Simulation summary

monoclinic BaSr2CaSe4 (P2/m), Sb_Se center (next to 2 Ba, 1 Ca and 3 Sr), site fraction 1/16 / PET-OMat-S (machine-learned potential) / substitution energy 3.2 eV
monoclinic Co2Ge3O8 (100) (C2/m), 14.3 Å thin film / HSE12s / ionization energy 6.4 eV
Fe3Ge (Fm-3m) / MGGAC / largest spin moment on one atom 2.704 μB; vs experiment: Fe3Ge (Pm-3m): ordered moment 2.2 μB (for Fe, magnetization and Mossbauer spectroscopy)
tetragonal SrRhNiGa2 (I-4m2), Pt_Rh center, site fraction 1/5 / SOGGA (remark: doubtful: it includes the strain energy of another functional's geometry) / substitution energy -0.4 eV